crystal  space group  system  observed  functional  remark  result
ordered Sc0.5In0.5N  P-4m2  -  -  DFT-LDA  without LO-TO splitting  highest-frequency Γ mode without LO–TO splitting 602 cm⁻¹
Pt2Si  I4/mmm  -  Pt2Si (I4/mmm): resistivity = 35.2 μΩ cm (film, 295 K, four-point probe)  DFT (PBEsol)  doubtful: the differences between the cells may be largely numerical noise or rounding  bulk resistivity at room temperature 4.2 μΩ cm
MgNiBi  F-43m  with the lattice vectors of MgNiSb  -  DFT-LDA  -  electronic DOS in a window of about ±0.2 eV centered on the Fermi energy 0.417 states/eV per atom; mean magnitude of the group velocity on the Fermi surface 7.752 10⁵ m/s; maximum local spin moment 0.000 μB
cubic SrCl2  -  biaxially strained by +2% in the (001) plane  -  DFT (PBEsol)  without LO-TO splitting  highest-frequency Γ mode without LO–TO splitting 186 cm⁻¹
marcasite FeS2  -  under 10 GPa pressure  FeS2 (Pnnm) at ambient pressure: volume = 13.61 Å³/atom (diffraction)  DFT (PBEsol)  -  volume 12.4 A^3/atom
In2AlPAs2  I-4m2  -  -  DFT (PBEsol)  -  directionally averaged hole effective mass (harmonic mean) 0.109 mₑ; isotropic shear modulus μ (Hill approximation) 32.46 GPa; E_VRH 83.41 GPa; single-crystal elastic constant C11 115.1 GPa; single-crystal elastic constant C12 28.94 GPa
ordered In0.5Al0.5N  R3m  -  In0.5Al0.5N (alloy, wurtzite, P63mc): optical gap = 2.56 eV (film, sputtered on sapphire, degenerate n-type 10^20-10^21 cm-3, Burstein-Moss shifted)  HSE06@PBE  -  calculated direct band gap 1.929 eV
BaCO3  R3m  -  BaCO3 (Pnma): volume = 15.23 Å³/atom (298 K, diffraction)  DFT (PBEsol)  -  volume 14.7 A^3/atom